Computed values

In experiments on CaZrO3 (GdFeO3-type perovskite, Pnma), the bulk modulus is 154 GPa (isothermal, from high-pressure compression). r2SCAN meta-GGA gives CaZrO3 (calcium zirconate) in R-3 a bulk modulus of 138 GPa.
r²SCAN+rVV10 gives LuAlO3 (LuAP) in Pnma a bulk modulus of 226 GPa.
r²SCAN+D4 predicts that BiZrO4 in P-1 has a bulk modulus of 148 GPa.
r2SCAN meta-GGA predicts that Y3Si6N11 in P4bm has a bulk modulus of 153 GPa.
r2SCAN meta-GGA gives YNiGe in Pnma a bulk modulus of 112 GPa.
DFT (PBEsol) predicts that Rh7Ir3 in C2/m has a bulk modulus of 325 GPa.
r²SCAN+rVV10 predicts that Bi2Sb2Te3 in R-3m has a bulk modulus of 33 GPa.
r2SCAN meta-GGA gives Y2Ru5Ga9 in I4/mmm a bulk modulus of 152 GPa.
DFT (PBEsol) predicts that W11Cr5 in Pm has a bulk modulus of 303 GPa.
r2SCAN meta-GGA gives ordered CdSnSb0.5P1.5 in C2 a bulk modulus of 58 GPa.
r²SCAN+rVV10 gives FeCuAl in P4/nmm a bulk modulus of 145 GPa.
Experimentally, In2S3 (I41/amd) has a bulk modulus of 63 GPa (powder, high-pressure X-ray diffraction). r2SCAN meta-GGA gives In2S3 in R-3c a bulk modulus of 83 GPa.